| Formula | Symmetry | Case | Functional | Remark | Result | experiment |
|---|---|---|---|---|---|---|
| orthorhombic Ir₂RuTiO₈ | Cmm2, no. 35 | -0.8% strain applied along the [010] axis | DFT-PBE | - | lattice parameter along the a axis 6.449 Å; b 6.442 Å; lattice constant c 6.247 Å; ρ 8.464 g/cm³; avg. NN distance rNN 1.970 Å; minimum distance from O to its nearest neighbors 1.955 Å | - |
| trigonal AlGa₂N₃ | P3m1, no. 156 | - | DFT (LDA) | - | lattice parameter along the a axis 3.130 Å; lattice constant c 15.24 Å; ρ 5.352 g/cm³; avg. NN distance rNN 1.902 Å; minimum distance from Ga to its nearest neighbors 1.917 Å; longest center-to-vertex distance in the Ga coordination polyhedron 1.941 Å | - |
| orthorhombic InB₅N₃P₃ | Amm2, no. 38 | - | DFT (r2SCAN) | doubtful: it includes the strain energy of another functional's geometry | enthalpy of formation 0.02 eV/atom | - |
| tetragonal TaHfC₂ | P4/mmm, no. 123 | - | AM05 | - | enthalpy of formation -0.85 eV/atom | - |
| Ta3W2Cr3N4 | P4mm | - | DFT-PBE | - | atomic volume 11.5 Å3/atom | - |
| LaScO3 | I4/mcm | - | DFT (r2SCAN) | - | atomic volume 13.2 Å3/atom | LaScO3 (Pnma): volume = 13.31 Å³/atom (diffraction) |
| B2 PdBe | Pm3̄m, no. 221 | - | PET-OMat-S (machine-learned potential) | - | atomic volume 11.3 Å3/atom | volume = 11.13 Å³/atom (diffraction) |
| cubic TiNiF₆ | Fm3̄m, no. 225 | in the unit cell of NiZrF₆ | DFT-PBE | - | lowest optical phonon frequency at Γ (imaginary shown as negative) 88.06 1/cm | - |